Simulation summary

kesterite AgCuZnSnSe<sub>4</sub> by HSE06 -> theoretical band gap 0.8 eV [experiment: AgCuZnSnSe4 (alloy, I-4): band gap = 1.12 eV (film)]
Ba1 F5 In1 in P21/c by r2SCAN -> elongation of the equilibrium shape 1.52, flatness of the equilibrium shape 1.22, share of the equilibrium shape on its main form of face 30 %, mean surface energy of the equilibrium shape 0.432 J/m², formation energy of a 5 nm particle -3.372 eV per atom, sphericity of the equilibrium shape 0.87
(1 1 1)-oriented rock-salt barium oxide surface, on: cation by r2SCAN (remark: with the H2O and NH3 split) -> adsorption energy of H2O on a metal or metalloid ion less that of NH3 -0.98 eV
(1 0 1)-oriented orthorhombic dinickel silicide surface, nonmagnetic calculation by r2SCAN -> work function 5.0 eV [experiment: Ni2Si (Pnma): work function = 4.9 eV]
HfCo<sub>3</sub>B<sub>2</sub> in P6/mmm, No. 191 by r2SCAN+rVV10 -> density 10.47 g/cm³, energy above competing phases 44 meV/atom, cohesive energy 6.21 eV/atom, states at Fermi level 0.32 per eV per atom
ZrAl<sub>8</sub>C<sub>7</sub> in R-3m, No. 166 by HSE06 -> volume 12 Å³ per atom
Zn2GeO4 in Pnma, (100) surface by r2SCAN -> surface energy 0.9 J/m²
(0 0 1)-oriented Ba<sub>3</sub>Si<sub>2</sub>As<sub>4</sub> surface in C2/c, No. 15 by r2SCAN (remark: on (001), next to As and Si) -> energy of H2's fragments side by side in r2SCAN -0.14 eV
(0 1 1)-oriented Cu<sub>2</sub>HgGeS<sub>4</sub> surface in Pc, No. 7 by r2SCAN (remark: may be polar) -> surface energy 0.3 J/m²
(10-12)-oriented Zr<sub>5</sub>Ge<sub>3</sub> surface in P6<sub>3</sub>/mcm, No. 193 by r2SCAN -> surface energy 1.8 J/m²
LiPd<sub>2</sub>Bi in Fm-3m, No. 225 by r2SCAN -> theoretical band gap 0.0 eV
(1 3 0)-oriented Zr<sub>2</sub>ZnN surface in Cmcm, No. 63 by PBEsol -> surface energy 1.9 J/m²
ZnTa<sub>2</sub>O<sub>6</sub> (zinc tantalate) in Pbcn, No. 60 by HSE06 -> net magnetic moment 0.0 μB per atom
ScPd2Sn2 in Pmmn by r2SCAN -> density 8.11 g/cm³, energy above competing phases 12 meV/atom, cohesive energy 4.47 eV/atom, states at Fermi level 0.33 per eV per atom
YCo<sub>3</sub>Ga<sub>2</sub> in P6/mmm, No. 191 by r2SCAN, from the Fermi surface -> mean plasma frequency 1.78 eV
LiZr<sub>3</sub>Te<sub>6</sub> in P-31m, No. 162 by optB86b-vdW -> theoretical band gap 0.0 eV